Computed values

Formula & Space group & Case & Method & Remark & Result & experimental value \\
\hline
Y3PS2 & C2/c & - & optB88-vdW & - & average DOS within approximately ±0.4 eV of the Fermi level 0.370 states/eV per atom & - \\
Sc6AlSn & P4/mmm & applied [001]–[100] shear of +1.5% & MACE-MPA-0 (machine-learned potential) & - & elastic strain energy 0.810 meV atom⁻¹; τ 0.767 GPa & - \\
LaAg3Sb2 & P-3m1 & - & SevenNet-l3i5 (machine-learned potential) & without LO-TO splitting & highest-frequency Γ mode without LO–TO splitting 116 cm⁻¹ & - \\
S & P-1 & under an applied pressure of 1 GPa & HSE06+D3(BJ) & - & calculated E_gap 3.20 eV & S (Fddd) at ambient pressure: band gap 2.5 eV \\
Mg3Cd2HgSe6 & P3m1 & - & ωB97X & - & calculated E_gap 5.82 eV & - \\
Pb4ZnSe2Te3 & I4mm & - & PBEsol & - & heat of formation -0.34 eV/atom & - \\
C6H6N2O2Te & P-1 & - & LDA & - & m_e* 2.01 m₀ & - \\
SiH4 & C2/c & - & SCAN & - & median ħω of optical transitions 9.103 eV & - \\
ordered PbSe0.5S0.5 & P-4m2 & - & HSE06 & - & calculated E_gap 0.92 eV & PbSe0.5S0.5 (alloy, Fm-3m): band gap 0.33 eV (300 K) \\
Zr2V2B3 & C2/m & +1% biaxial strain in the (010) plane & r²SCAN & - & maximum first-shell bond length around vanadium 2.120 angstrom; lattice strain perpendicular to the (010) planes -0.615 % & - \\
ordered GaTe0.25Se0.75 & Cm & uniaxially strained by +2.4% along [010], zero transverse strain & PBEsol0 & - & calculated E_g (direct) 1.891 eV & - \\
LaNbO4 & I41/amd & - & PBEsol & - & bulk elastic modulus 117 GPa & LaNbO4 (C2/c): bulk modulus 111 GPa (high-pressure study to 3.3 GPa) \\
ullmannite-type IrBiSe & - & uniaxial strain ∥ [111]: +0.8% & r²SCAN & - & directional harmonic mean hole mass ⟨1/m_h*⟩⁻¹ 0.355 m₀; elastic strain energy 0.726 meV atom⁻¹; uniaxial stress σ (positive in tension) 1.376 GPa & - \\
ordered In0.25Al0.75P0.5As0.5 & Cmm2 & - & rSCAN & - & calculated E_gap 1.67 eV & - \\
ordered MoS0.5Se1.5 & P3m1 & - & rev-vdW-DF2 & - & frequency of the lowest Γ-point optical mode (negative values denote imaginary frequencies) 26.62 cm⁻¹ & - \\
HfRhCuZn & I-4m2 & - & PET-OMat-S (machine-learned potential) & without LO-TO splitting & highest-frequency Γ mode without LO–TO splitting 187 cm⁻¹ & - \\